1. strontium pentafluoroaluminate in #4: r²SCAN calculated minimum direct band gap 8.51 eV
2. BiCu₂BS₄ in #121: r²SCAN magnetic moment 0.00 μB per atom
3. palladium(IV) fluoride in #148: r²SCAN volume 12.7 Å^3/atom [measured: PdF4 (Fdd2): volume = 12.57 Å³/atom (diffraction)]
4. Ti₂B₂C in #166: r²SCAN formation energy per atom -1.05 eV atom⁻¹